Calculated properties

Q: What does r2SCAN give for GdAlO3 perovskite (space group Pnma)?
A: The spin moment of Gd is 6.86 μB.
As measured, GdAlO3 (Pnma) has an ordered moment of 6.1 μB (for Gd, below 0.83 of the Néel temperature, neutron diffraction).

Q: What does PBE give for Rh2GdSi2 (space group I4/mmm, #139)?
A: The spin moment of Gd is 7.02 μB.

Task: estimate the r²SCAN+U result for huntite-type gadolinium iron borate.
Answer: spin moment of Gd 6.90 μB and spin moment of Fe 4.04 μB

Task: estimate the LDA result for hcp gadolinium (space group P63/mmc, #194).
Answer: spin moment of Gd 7.15 μB
Measurements on it find an ordered moment of 6.44 μB (single crystal, for Gd, local 4f moment by spin density integration, below saturation at unstated measurement temperature, excludes conduction electron polarization, polarized neutron diffraction).

Task: estimate the LAK result for LiGdF4 (space group I41/a).
Answer: spin moment of Gd 6.92 μB

Q: What does LDA give for GdAs (space group Fm-3m)?
A: The spin moment of Gd is 6.91 μB.

Task: estimate the HSEsol result for GdCd4O10B3 (space group Cm, #8).
Answer: spin moment of Gd 6.84 μB

Task: estimate the LDA result for GdNi (space group Cmcm).
Answer: spin moment of Gd 6.93 μB and spin moment of Ni 0.02 μB
As measured, it has an ordered moment of 0.12 μB (for Ni, roughly, spin and orbital parts together, opposite to the Gd moments, at 25 K, by x-ray magnetic circular dichroism, on a polycrystal).